Simulation summary

NbWCu2Rh2 [No. 44] by HSE06 => volume 14.0 Å³ per atom
Rh3NiAl4 [No. 123] by AM05 => volume 12.8 Å³ per atom
post-perovskite Fe2O3, +1.2% biaxial strain in the (010) plane by rigid-ion Morse (force field) => volume 9.1 Å³ per atom [experiment: unstrained Fe2O3 (R-3c): volume 10.04 Å³/atom (diffraction)]
In3Al2N2As3 [No. 160], -1.2% biaxial strain in the (0001) plane by r2SCAN => volume 20.3 Å³ per atom
Y2Re2CSi2 [No. 12], at 9 GPa by MACE-MPA-0 (machine-learned potential) => volume 16.1 Å³ per atom
Ti2RuNi2Si5 [No. 107], I4mm order with 69% unlike pairs by PBEsol => volume 12.6 Å³ per atom
As4SeO7 [No. 2] by MACE-MPA-0+D3(BJ) (machine-learned potential) => volume 17.0 Å³ per atom
Ca3CuN2O [No. 123], +1% uniaxial strain along [001] by r2SCAN+D3(BJ) => volume 14.7 Å³ per atom
Mg3CdSn2O6 [No. 99] by r2SCAN+rVV10 => volume 16.0 Å³ per atom
Li4SnS4 [I-42m] by PET-OMAD-S (machine-learned potential) => volume 20.9 Å³ per atom
TiZr3Co4 [No. 47] by PBEsol => volume 14.7 Å³ per atom
MnFe [No. 187], P-6m2 order with 64% unlike pairs by r2SCAN => volume 13.5 Å³ per atom